First-principles data

* rhombohedral potassium thallium iodide KTlI2 (space group R-3m, No. 166), under 8 GPa pressure: HSE06 volume per atom 33.2 Å³ per atom
* tetragonal calcium silver selenide CaAgSe2 (space group P4/mmm, No. 123): TPSS volume per atom 23.7 Å³ per atom
* Ti5CuNi2 (space group I4/mmm): r2SCAN volume per atom 14.3 Å³ per atom
* rhombohedral Br1 Cs1 F6 (space group R-3m, No. 166): r2SCAN volume per atom 18.3 Å³ per atom; vs experiment: Br1 Cs1 F6 (R-3): volume 17.48 Å³/atom (diffraction)